DFT results

crystal & symmetry & case & experimental value & functional & remark & result \\
\hline
Hf3TiO8 & I-42m & - & - & HSEsol & - & calculated band gap 5.0 eV \\
ZrSiC$_{2}$ & No. 160 & uniaxial [0001] strain of +1.5% & - & DFT (PBEsol) & - & volume 13 Å³/atom \\
CsPbBr2Cl & P4/mmm & +1.6% biaxial strain in the (100) plane, other dimensions held & - & DFT (PBEsol) & - & hole mass (harmonic mean over directions) 0.165 m_e; energy relative to the unstrained cell 3.383 meV/atom; mean in-plane stress, positive in tension 0.893 GPa \\
HSnPO$_{3}$ & - & two-dimensional structure, ε$_{yy}$ = +2.25%, other strain components zero, y in-plane and ⊥ shortest lattice vector & - & DFT (PBEsol) & - & mean electron mass 2.25 m_e \\
B$_{3}$NPAs & No. 156 & - & - & SevenNet-l3i5 (machine-learned potential) & - & volume 11 Å³/atom \\
AuNi$_{3}$Sn$_{4}$ & No. 10 & - & - & SevenNet-l3i5 (machine-learned potential) & - & shear modulus (Hill average) 26.22 GPa; Young's modulus (Hill average) 72.53 GPa; Poisson's ratio (Hill average) 0.383; longitudinal speed of sound in a polycrystal 3.850 km/s; transverse speed of sound in a polycrystal 1.675 km/s; elastic Debye temperature 211.7 K \\
LaRu2P2 & I4/mmm & -1.2% biaxial strain in the (110) plane & - & CHGNet 0.3.0 (machine-learned potential) & - & energy relative to the unstrained cell 1.981 meV/atom; mean in-plane stress, positive in tension -1.609 GPa \\
MgCdZn2O4 & Amm2 & -0.8% uniaxial strain along [010] & - & DFT-LDA & - & calculated smallest direct gap 0.671 eV \\
TiO$_{2}$ (titanium dioxide) & No. 227 & +1.5% equibiaxial strain in (001) & - & Buckingham (force field) & - & energy relative to the unstrained cell 1.000 meV/atom; mean in-plane stress, positive in tension 0.423 GPa \\
Ba$_{2}$CuMoSe$_{6}$ & No. 87 & - & - & PET-OMat-S (machine-learned potential) & without LO-TO splitting & top optical phonon 200 cm-1 \\
AgCu2Sn & Amm2 & - & - & DFT-LDA & - & calculated band gap 0.0 eV \\
wurtzite cadmium sulfide & - & - & shear modulus 15 GPa (hexagonal, 293 K, polycrystal average from single-crystal data), Young's modulus 42 GPa, C11 90.7 GPa, C12 50.4 GPa (wurtzite), C13 45.67 GPa (wurtzite, single crystal, 300 K, adiabatic), C33 94.8 GPa (wurtzite) & Stillinger-Weber (force field) & - & shear modulus (Hill average) 41.72 GPa; Young's modulus (Hill average) 101.9 GPa; elastic constant C11 118.8 GPa; elastic constant C12 34.37 GPa; elastic constant C13 30.01 GPa; elastic constant C33 123.2 GPa \\
HfVO$_{4}$ & No. 119 & -2% equibiaxial strain in (001) & - & DFT (PBE) & - & spin polarisation near the Fermi level 98.85 %; largest spin moment on one atom 1.031 μB; energy relative to the unstrained cell 9.045 meV/atom; mean in-plane stress, positive in tension -5.451 GPa \\
GeSb2Se2Te2 & - & sheet, +1.5% uniaxial strain along a shortest lattice vector, other dimensions held & - & HSE06@PBE & - & calculated band gap 0.8 eV \\
Ba2TiSnO6 & P4/mmm & +1.5% biaxial strain in the (001) plane & - & DFT-LDA & - & volume 13 Å³/atom \\
SnSO5 & Pnma & - & - & r2SCAN meta-GGA & - & mean electron mass 0.36 m_e \\
Cs$_{2}$InYBr$_{6}$ & No. 225 & - & - & DFT (PBE) & - & lowest optical phonon at the zone centre (negative if imaginary) -31.68 cm⁻¹ \\
SnSe$_{2}$ (tin diselenide) & No. 194 & - & SnSe2 (P-3m1): band gap 1.03 eV (n-type) & DFT-LDA & - & calculated band gap 0.0 eV \\
Tl$_{2}$AlGaSSe$_{3}$ & No. 156 & - & - & PBE+D3(BJ) & - & energy of formation -0.4 eV/atom \\
GaAlP$_{2}$ & No. 156 & uniaxial [0001] strain of -0.5% & - & CHGNet 0.3.0+D3(BJ) (machine-learned potential) & - & volume 20 Å³/atom \\
La2FeAlO6 & Fm-3m & - & - & PBEsol+U & - & volume 11 Å³/atom \\
CoF$_{2}$ (cobalt(II) fluoride) & No. 136 & -0.8% equibiaxial strain in (001) & unstrained CoF2 (P42/mnm): density 4.43 g/cm³; unstrained CoF2 (rutile, P42/mnm): a = 4.7, c = 3.18 Å & DFT (PBEsol) & - & lattice constant a 4.579 Å; lattice constant c 3.213 Å; density 4.779 g/cm³; mean distance to the nearest neighbour 1.968 Å; shortest distance from Co to its first shell of neighbours 1.968 Å; longest distance from Co to its first shell of neighbours 2.048 Å \\
Ba2SrTi3O9 & P4mm & +1.5% biaxial strain in the (100) plane, other dimensions held & - & rigid-ion Morse (force field) & doubtful & energy relative to the unstrained cell 6.065 meV/atom; mean in-plane stress, positive in tension 4.949 GPa \\
Ti$_{6}$FeTeS & No. 174 & - & - & PET-OMat-S (machine-learned potential) & - & volume 16 Å³/atom \\
LiInO2 & I41/amd & +3.6% biaxial strain in the (100) plane, other dimensions held & - & mBJ & - & calculated smallest direct gap 4.030 eV \\
h-boron nitride & - & uniaxial [1-100] strain of +3% & BN (hexagonal layered, P63/mmc): smallest direct gap 6.36 eV (film, 300 K, photocurrent excitation spectroscopy) & DFT (PBEsol) & - & calculated smallest direct gap 3.351 eV \\
TiWAl$_{6}$ & No. 12 & - & - & EAM (force field) & doubtful: it relaxed to a cell whose proportions differ from the given one's by over 8%; without LO-TO splitting & top optical phonon 288 cm-1 \\
NbWO$_{5}$ & No. 107 & - & - & DFT (PBEsol) & - & volume 18 Å³/atom \\
K$_{2}$GaBO$_{4}$ & No. 216 & - & - & DFT-LDA & - & volume 13 Å³/atom \\
KN$_{3}$ (potassium azide) & No. 123 & keeping the RbN$_{3}$ lattice & - & DFT (PBEsol) & - & mean electron mass 0.72 m_e \\
Ga$_{12}$PbSn & No. 123 & at a pressure of 6 GPa & - & DFT (PBE) & - & lattice constant a 5.791 Å; lattice constant c 11.58 Å; density 4.970 g/cm³; mean distance to the nearest neighbour 2.522 Å; mean distance from the Ga site to its 5 nearest neighbours 2.459 Å \\
BaTiO3 & Amm2 & +2.4% biaxial strain in the (001) plane & unstrained BaTiO3 (Amm2): volume 12.85 Å³/atom (diffraction) & rigid-ion Morse (force field) & doubtful & volume 13 Å³/atom \\